DFT results

Nb5 Te4 (I4/m, #87) by DFT-r2SCAN → net magnetization 0.00 μ_B/atom
Ca2 Cl1 Cu1 O2 (R-3m, #166) by DFT-r2SCAN → density 3.24 g/cm^3, formation energy ΔEcp relative to the most competing phases 2 meV atom⁻¹, E_coh 4.94 eV/atom
K1 La1 O7 Ta2 (Amm2, #38) by DFT-r2SCAN → density 6.46 g/cm^3, formation energy ΔEcp relative to the most competing phases 51 meV atom⁻¹, E_coh 6.89 eV/atom
AlCrN2 (R-3m) by DFT-r2SCAN → density 5.18 g/cm^3, formation energy ΔEcp relative to the most competing phases 91 meV atom⁻¹, E_coh 5.32 eV/atom
dicalcium ferrite (Ca2Fe2O5) (Pmc21, #26) by r2SCAN+U → volume per atom 12.6 Å³/atom; vs experiment: Ca2Fe2O5 (Pnma): volume = 12.46 Å³/atom (300 K, diffraction)
BaHgO2 (P63/mmc) by r2SCANh → volume per atom 22.9 Å³/atom; vs experiment: BaHgO2 (P6322): volume = 20.59 Å³/atom (diffraction)
antiperovskite Ni3InC, no spin by DFT-r2SCAN → bulk elastic modulus 206 GPa
gallium oxychloride (GaOCl) (Pca21, #29), orbitals: Cl Ga O by r2SCAN+D4 → calculated monolayer Eg,dir − Eg 0.00 eV, ionisation energy of a free-standing layer 8.44 eV, ΔE_vac across an isolated layer 0.00 eV, calculated band gap increase from bulk to freestanding monolayer 0.26 eV, areal magnetization of an isolated monolayer 0 μB per nm²
Cu3 S5 Se1 (Cm, #8) by r2SCAN+rVV10 → volume per atom 17.0 Å³/atom
Cs1 F7 V2 (Cmcm, #63) by r2SCAN+rVV10 → density 3.92 g/cm^3, formation energy ΔEcp relative to the most competing phases 17 meV atom⁻¹, E_coh 4.98 eV/atom
Cl5 K1 Tl2 Zn1 (P21, #4) by r2SCAN+rVV10 → density 4.84 g/cm^3, E_coh 3.06 eV/atom
As2 Mn2 Sr1 (P-3m1, #164) by r2SCAN+rVV10 → calculated band gap 0.35 eV
CmPt (Pnma) by DFT-r2SCAN → enthalpy of formation -1.23 eV/atom
Gd1 Se2 Tl1 (R-3m, #166) by DFT-r2SCAN → calculated band gap 1.56 eV
Ga8 Nb1 Re1 (Pm-3m, #221) by DFT-r2SCAN → volume per atom 20.2 Å³/atom
Bi1 K1 O6 Ti2 (R3, #146) by DFT-HSE06 → calculated band gap 4.10 eV; vs experiment: K0.5Bi0.5TiO3 (alloy, P4mm): optical gap = 3.01 eV (ceramic, direct, UV-visible)
Zr5Sn3P (P63/mcm) by DFT-r2SCAN → net magnetization 0.00 μ_B/atom
Ba2 Ir1 Ni1 O6 (Fm-3m, #225), double counting: following, kelvin: 600 by PBEsol+DMFT at 600 K, paramagnetic → largest long-lived local moment of the paramagnet along a single axis from dynamical mean-field theory 1.8 Bohr magnetons, largest equal-time local moment ⟨m_z²⟩^(1/2) from dynamical mean-field theory (DMFT) 1.88 Bohr magnetons
Ba1 I1 K1 Mn1 O6 (F-43m, #216) by r2SCAN+U → density 5.61 g/cm^3, formation energy ΔEcp relative to the most competing phases 64 meV atom⁻¹
Ge2 La3 Sn3 (Cmcm, #63) by DFT-r2SCAN → enthalpy of formation -0.76 eV/atom
Br1 F1 Se1 (P21, #4) by r2SCAN+D4 → enthalpy of formation -0.60 eV/atom
Cu3 Ni1 Pd4 (Im-3m, #229), no spin by DFT-r2SCAN → density 10.70 g/cm^3, E_coh 4.15 eV/atom, Fermi-level density of states 0.869 per eV per atom
Be1 F4 Li1 Rb1 (P3, #143) by DFT-r2SCAN → net magnetization 0.00 μ_B/atom
CoFeSiO4 (Cc) by r2SCAN+U → volume per atom 11.6 Å³/atom